Calculated properties

| formula | space group | system | theory | remark | result | measured |
|---|---|---|---|---|---|---|
| Bi2SbS4 | Imma | - | r2SCAN+SOC | doubtful: it includes the strain energy of another functional's geometry | heat of formation -0.2 eV/atom | - |
| AgC<sub>2</sub>N<sub>3</sub> | Pnma | at 4 GPa | rMGGAC | - | theoretical band gap E<sub>g</sub> 3.6 eV | - |
| Ag<sub>2</sub>AsCl<sub>6</sub>K | R-3 | - | PBEsol | doubtful | hole effective mass m<sub>h</sub>* harmonically averaged over directions 2.598 m_0 | - |
| Au<sub>3</sub>Ti<sub>4</sub> | I4/mmm | - | MACE-MPA-0 (machine-learned potential) | - | lowest optical phonon frequency at Γ (imaginary shown as negative) 69.59 cm^-1 | - |
| Rh<sub>4</sub>As<sub>4</sub>Te<sub>3</sub>Se | R3 | - | B3PW91 | - | theoretical direct band gap 1.940 eV | - |
| Mo<sub>3</sub>Se<sub>4</sub> | R-3m | - | SOGGA | not the ground state; doubtful: it includes the strain energy of another functional's geometry | heat of formation 0.2 eV/atom | - |
| L12 Pd<sub>3</sub>Fe | - | -0.8% uniaxial strain along [110] | HISS | - | uniaxial stress σ (positive in tension) -1.180 GPa | - |
| Pd<sub>3</sub>Hf<sub>5</sub> | P4/mmm | - | r2SCAN+rVV10 | - | electronic DOS in a window of about ±0.2 eV centered on the Fermi energy 0.714 states/eV per atom | - |
| monoclinic BaBiO3 | C2/m | at 6 GPa | r2SCAN | - | mean atomic volume 16 Å3/atom | BaBiO3 (C2/m) at ambient pressure: volume = 16.42 Å³/atom (diffraction) |
| SnGa4S7 | Pc | +1% biaxial strain in the (001) plane | r2SCAN | - | hole effective mass m<sub>h</sub>* harmonically averaged over directions 1.574 m_0; E<sub>strained</sub> − E<sub>unstrained</sub> 0.964 meV per atom; ⟨σ<sub>∥</sub>⟩ (tension positive) 0.825 GPa | - |
| ordered Ga<sub>0.5</sub>Al<sub>0.5</sub>Se | P-6m2 | -1% biaxial strain in the (0001) plane | MACE-MPA-0+D3(BJ) (machine-learned potential) | - | mean atomic volume 24 Å3/atom | - |
| CsBrI<sub>6</sub> | C2/m | - | PBEsol | - | ρ 4.399 g/cc; average nearest-neighbor distance 2.943 Å; unit-cell parameter a 9.247 Å; cell parameter along the b axis 11.51 Å; lattice constant c 7.375 Å; β angle of the conventional unit cell 110.4 deg | - |
| WPd<sub>3</sub>SSe<sub>4</sub> | P3m1 | - | MVS | - | electronic DOS in a window of about ±0.2 eV centered on the Fermi energy 0.557 states/eV per atom | - |
| C<sub>4</sub>Cl<sub>3</sub>CoO<sub>4</sub>Si | R3 | - | LDA+U | - | theoretical band gap E<sub>g</sub> 4.0 eV | - |
| GaMoTi<sub>4</sub> | P4/mcc | - | OFR2 | - | heat of formation -0.1 eV/atom | - |
| SnSc<sub>3</sub> | Pm-3m | - | r2SCAN | - | heat of formation -0.4 eV/atom | - |
| VTi<sub>3</sub>Te<sub>6</sub> | R-3 | - | vdW-DF-cx | - | magnetization M 0.3 Bohr magnetons per atom | - |
| TiLiK<sub>2</sub>Cl<sub>6</sub> | P-3m1 | - | optB88-vdW | - | largest local magnetic moment (spin contribution) 0.882 μ_B | - |
| Ga<sub>2</sub>Ag<sub>2</sub>Y | I4/mmm | - | HSE06 | without LO-TO splitting | highest Γ-point phonon frequency 189 cm^-1 | - |
| Cd4GeSiO8 | P2/m | +2.4% biaxial strain in the (010) plane | HSE06 | - | unit-cell parameter a 5.596 Å; cell parameter along the b axis 2.932 Å; lattice constant c 9.872 Å; ρ 6.954 g/cc; average nearest-neighbor distance 2.001 Å; smallest first-neighbour distance of silicon 1.772 Å | - |
| LuY<sub>3</sub>La<sub>2</sub>O<sub>9</sub> | P3m1 | - | r2SCAN | - | conduction-band effective mass 1.02 m_0 | - |
| CO<sub>2</sub> | Pbcn | at 2 GPa | r2SCAN+D3(BJ) | - | theoretical band gap E<sub>g</sub> 7.4 eV | - |
| SO<sub>2</sub> | Aea2 | at 1.5 GPa | HSE06+D3 | - | conduction-band effective mass 2.14 m_0 | - |
| Ga<sub>2</sub>Al<sub>5</sub>P<sub>6</sub>As | R3m | at 3 GPa | SCAN+rVV10 | - | theoretical band gap E<sub>g</sub> 1.5 eV | - |
| HgRbBr<sub>3</sub> | Pm-3m | - | TPSS | doubtful: it includes the strain energy of another functional's geometry | heat of formation -1.0 eV/atom | - |
| ZnAgSc<sub>2</sub> | Pmma | +1.5% biaxial strain in the (001) plane | MACE-MPA-0 (machine-learned potential) | - | mean atomic volume 20 Å3/atom | - |
| Pt<sub>4</sub>ZrSe<sub>8</sub>Te<sub>2</sub> | P3m1 | - | r2SCAN+D3(BJ) | - | mean atomic volume 23 Å3/atom | - |
| MgO | R3m | - | r2SCAN | - | ρ 2.836 g/cc; average nearest-neighbor distance 1.970 Å; unit-cell parameter a 3.252 Å; average nearest-neighbor distance at the 4-coordinate Mg site 1.972 Å | MgO (periclase, Fm-3m): density = 3.6 g/cm³ (298 K) |
| V<sub>2</sub>OF<sub>5</sub> | C2 | -1.2% biaxial strain in the (001) plane | PBEsol | - | magnetization M 0.4 Bohr magnetons per atom | - |
| Mg7S2Se2Te3 | R3m | - | PBEsol | - | heat of formation -1.1 eV/atom | - |
| COSe | R3m | on the lattice of COS | r2SCAN+D3(BJ) | - | elastic stiffness coefficient c<sub>33</sub> 58.80 GPa; elastic stiffness coefficient c<sub>44</sub> 4.11 GPa; Poisson's ratio from the Hill-averaged bulk and shear moduli 0.278 | - |
| Zn<sub>2</sub>CaO<sub>3</sub> | Immm | - | HSE06+BSE | - | real part of the complex refractive index at 589 nm with excitonic effects 2.101 | - |